{"formula": "BaNaN", "sg": "I4mm, tetragonal", "xc": "AM05", "atomic volume [Å³/atom]": 20.7}
{"formula": "IrCu2Al", "sg": "P2/m", "xc": "r2SCAN+SOC", "DOS near EF (about ±0.2 eV) [states/eV per atom]": 0.361, "average Fermi velocity [10⁵ m/s]": 5.966}
{"formula": "NaAgTe", "sg": "Cmme, orthorhombic", "xc": "GGA-PBEsol", "reciprocal of the direction-averaged inverse hole effective mass [m0]": 0.796, "G_VRH [GPa]": 7.02, "Young's modulus (Voigt–Reuss–Hill average) [GPa]": 18.63, "νH": 0.327, "polycrystalline P-wave velocity [km/s]": 2.406}
{"formula": "Li2TeBr6", "sg": "R-3, rhombohedral", "xc": "rVV10", "ΔEf [eV atom⁻¹]": -1.18}
{"formula": "SrPbCu2P2", "sg": "P-3m1, trigonal", "xc": "BEEF-vdW", "atomic volume [Å³/atom]": 21.0}
{"formula": "SnPb3Ge4Si4", "sg": "P1", "xc": "GGA-PBEsol", "atomic volume [Å³/atom]": 26.4}
{"formula": "Na2Sc2S3Te", "sg": "C2, monoclinic", "xc": "GGA-PBEsol", "lowest zone-centre optic mode frequency (negative when imaginary) [cm^-1]": 65.54, "ε∞ (isotropic average)": 5.437, "directionally averaged long-wavelength refractive index": 2.332}
{"formula": "MgLaAg2", "sg": "R-3m", "xc": "HSE", "remark": "without LO-TO splitting", "highest-frequency Γ mode without LO–TO splitting [cm^-1]": 220}
{"formula": "HfNb4", "sg": "R-3m, rhombohedral", "case": "same cell size and shape as TiNb4", "xc": "LDA", "DOS near EF (about ±0.2 eV) [states/eV per atom]": 1.359}
{"formula": "BaAg2GeSSe3", "sg": "P1, triclinic", "case": "+1% [100] uniaxial strain", "xc": "HSE", "theoretical band gap [eV]": 1.22}
{"formula": "Na3MoO3F3", "sg": "R3, rhombohedral", "case": "under biaxial strain of -3% in the (0001) plane", "xc": "PET-OMat-S (machine-learned potential)", "atomic volume [Å³/atom]": 13.4, "experiment": "unstrained Na3MoO3F3 (R3): volume 13.31 Å³/atom (diffraction)"}
{"formula": "ZnGePAs", "sg": "Cm, monoclinic", "xc": "HSE", "atomic volume [Å³/atom]": 21.7}
{"formula": "Mo2SiGe3", "sg": "C2, monoclinic", "xc": "GGA-PBEsol", "ΔEf [eV atom⁻¹]": -0.22}
{"formula": "K3AgCl4", "sg": "Cmmm, orthorhombic", "case": "same cell size and shape as K3NaCl4", "xc": "GGA-PBEsol", "ε∞ (isotropic average)": 2.802, "directionally averaged long-wavelength refractive index": 1.674}
{"formula": "NiB2", "sg": "P63/mmc", "xc": "GGA-PBEsol", "DOS near EF (about ±0.2 eV) [states/eV per atom]": 0.430}
{"formula": "Y2PtCd", "sg": "Fm-3m, cubic", "xc": "LDA", "DOS near EF (about ±0.2 eV) [states/eV per atom]": 0.561, "average Fermi velocity [10⁵ m/s]": 4.594}
{"formula": "Hf2V3NbN6", "sg": "P-6m2, hexagonal", "case": "same cell size and shape as Hf2Ta3NbN6", "xc": "r²SCAN", "DOS near EF (about ±0.4 eV) [states/eV per atom]": 0.440}
{"formula": "LaPdIn2Si", "sg": "Imm2", "xc": "GGA-PBEsol", "lowest zone-centre optic mode frequency (negative when imaginary) [cm^-1]": 36.78, "total EPC strength λ": 0.283, "electronic MFP λe (T = 300 K) [nm]": 10.62}
{"formula": "AuCu2In", "sg": "P4/mmm, tetragonal", "xc": "r²SCAN", "atomic volume [Å³/atom]": 15.4}
{"formula": "LaCo2B2", "sg": "I4/mmm", "case": "at 6 GPa", "xc": "SG4", "theoretical band gap [eV]": 0.00, "experiment": "LaCo2B2 (I4/mmm) at ambient pressure: band gap 0 eV (metallic, no gap)"}
{"formula": "2H-tungsten diselenide", "xc": "GW (G0W0@PBEsol)", "theoretical minimum direct band gap [eV]": 1.930, "experiment": "smallest direct gap 1.73 eV (2H)"}
{"formula": "Cd5Hg3S8", "sg": "P3m1", "xc": "PET-MAD-S 1.6+D3(BJ) (machine-learned potential)", "atomic volume [Å³/atom]": 25.3}
{"formula": "LaNiGa", "sg": "C2/m", "xc": "GGA-PBEsol", "remark": "without LO-TO splitting", "highest-frequency Γ mode without LO–TO splitting [cm^-1]": 195}
{"formula": "Ag2Zn2AlGaSe6", "sg": "P1", "xc": "r²SCAN", "remark": "without LO-TO splitting", "highest-frequency Γ mode without LO–TO splitting [cm^-1]": 379}
{"formula": "BiInO2S", "sg": "P4mm, tetragonal", "xc": "GGA-PBEsol", "atomic volume [Å³/atom]": 18.1}
{"formula": "cadmium sulfide", "sg": "P4_2/mnm, tetragonal", "case": "-3.6% strain along the [110] axis, no transverse cell relaxation", "xc": "GGA-PBEsol", "ΔE vs. the undeformed cell [meV/atom]": 7.624, "σ (uniaxial, tension positive) [GPa]": -2.628}
{"formula": "Pb4SSe2Te", "sg": "R3m", "case": "at 4 GPa", "xc": "HSE", "theoretical minimum direct band gap [eV]": 0.653}
{"formula": "MgWO4", "sg": "Cmcm", "xc": "vdW-DF-cx", "atomic volume [Å³/atom]": 13.4, "experiment": "MgWO4 (P2/c): volume 11.00 Å³/atom (diffraction)"}
{"formula": "Ti3Ir2Pt", "sg": "P4/mmm, tetragonal", "case": "under biaxial strain of +1.2% in the (001) plane", "xc": "mBEEF", "remark": "doubtful", "ΔE vs. the undeformed cell [meV/atom]": 4.651}
{"formula": "CdRh2Al", "sg": "Fm-3m", "xc": "r²SCAN", "DOS near EF (about ±0.2 eV) [states/eV per atom]": 0.320, "average Fermi velocity [10⁵ m/s]": 6.913}
{"formula": "BaInP", "sg": "P3m1, trigonal", "xc": "r²SCAN", "ΔEf [eV atom⁻¹]": -0.83}
{"formula": "rhombohedral BiAlO3", "sg": "R3c", "case": "+2.4% biaxial strain in the (11-20) plane", "xc": "r2SCAN+D3(BJ)-ATM", "remark": "without LO-TO splitting", "highest-frequency Γ mode without LO–TO splitting [cm^-1]": 730}